According to DFT (PBEsol), MgH2SeO5 in C2/c, monoclinic (using the MgH2SO5 cell parameters) has a softest optical mode frequency at q = 0 (negative if unstable) of 54.10 cm^-1.
According to GLLB-SC, LiAsO3 in R-3c (+0.5% biaxial strain in the (0001) plane) has a calculated energy band gap of 5.0 eV.
At the rev-vdW-DF2 level, TiSn2S3Se3 in Cm, monoclinic shows an electronic DOS in a window of about ±0.2 eV centered on the Fermi energy of 0.240 states/eV per atom.
At the PBE+rVV10L level, YGaInN3 in P3m1, trigonal shows a calculated Eg^dir of 1.232 eV.
According to DFT (PBE), Sc2GeSiO7 in Cm, monoclinic (ε_biax = +2.4% in the (010) plane, all other strains zero) has a calculated energy band gap of 4.1 eV.
At the DFT (PBEsol) level, Ga5YN6 in P3m1 shows an effective mass of electrons of 0.16 mₑ.
At the DFT (PBEsol) level, Ba2SrPbO in P4/mmm, tetragonal ((001) biaxial strain, ε = +1.2%) shows a V/N of 31 Å³ per atom.
At the HSE06@PBE level, beta-GaAlO3 (ε_biax = +2.4% in the (010) plane, all other strains zero) shows a calculated Eg^dir of 4.472 eV. Experimentally, GaAlO3 (alloy, R-3c) has a band gap of 6.45 eV (film, XPS energy-loss onset).
At the SCAN level, a sheet of MoSSe (-3% biaxial strain in its plane) shows an E(ε) − E(0) of 28.02 meV per atom and a mean in-plane 2D stress (positive = tensile) of -5.340 N/m.
According to vdW-DF2, beta-Zn2P2O7 in C2/m has a V/N of 12 Å³ per atom. As measured, Zn2P2O7 (C2/c) has a volume of 10.96 Å³/atom (diffraction).
At the DFT (PBE) level, HgZnSSe in R3m (+1% biaxial strain in the (0001) plane) shows a length of lattice vector a of 4.147 angstrom, a lattice parameter c of 20.48 angstrom, a ρ_calc of 6.156 g/cc, an average nearest-neighbor distance ⟨dNN⟩ of 2.495 angstrom, a shortest Se nearest-neighbour distance of 2.469 angstrom and a longest Se–neighbour distance in the first coordination sphere of 2.658 angstrom.
According to PET-MAD-S 1.6 (machine-learned potential), Al2Cu in P-3m1, trigonal (uniaxial strain ε = +1.5% along [1-100]) has an E(ε) − E(0) of 1.140 meV per atom and a uniaxial tensile stress (negative in compression) of 1.665 GPa.
According to PET-MAD-S 1.6 (machine-learned potential), In7GaP4As4 in Pmm2 (-0.8% biaxial strain in the (001) plane) has an E(ε) − E(0) of 0.846 meV per atom and an average in-plane stress (tensile positive) of -0.649 GPa.
At the PET-MAD-S 1.6+D3(BJ) (machine-learned potential) level, a two-dimensional (2D) nanosheet of WSTe (in-plane εxx = εyy = -0.5%) shows a softest optical mode frequency at q = 0 (negative if unstable) of 151.1 cm^-1.
According to DFT (PBEsol), NbWHf2O8 in Immm, orthorhombic (using the NbWTi2O8 cell parameters) has an electronic DOS in a window of about ±0.4 eV centered on the Fermi energy of 0.423 states/eV per atom.
According to DFT (PBE), LuNi4C4 in P42/n, tetragonal has a total magnetic moment per atom of 0.0 μ_B/atom.
According to PBE0@PBE, ordered AlSe0.5S0.5 in P-6m2, hexagonal has a calculated Eg^dir of 3.769 eV.
According to DFT (PBE), CuAlHfTiO6 in R3 has a calculated energy band gap of 1.1 eV.
At the DFT (PBE) level, CuCo2Ge2 in Pmma, orthorhombic shows a total magnetic moment per atom of 0.1 μ_B/atom.
According to rev-vdW-DF2, Ge3Ga2Te6 in R3m, rhombohedral has an electronic DOS in a window of about ±0.4 eV centered on the Fermi energy of 0.317 states/eV per atom.
At the MACE-MPA-0 (machine-learned potential) level, ytterbium orthoniobate in Cmmm, orthorhombic shows an enthalpy of formation of -2.6 eV per atom.
According to DFT (PBEsol), TiSi2C3 in P3m1 (-4.5% biaxial strain in the (0001) plane) has an effective mass of electrons of 0.67 mₑ.
According to DFT (PBEsol), CoSbS2Te2 in P-6m2 has an enthalpy of formation of 0.0 eV per atom.
According to r²SCAN+D3(BJ), trigonal elemental selenium in P3221, trigonal has a V/N of 27 Å³ per atom. Experimentally, Se (P3221) has a volume of 27.10 Å³/atom (diffraction).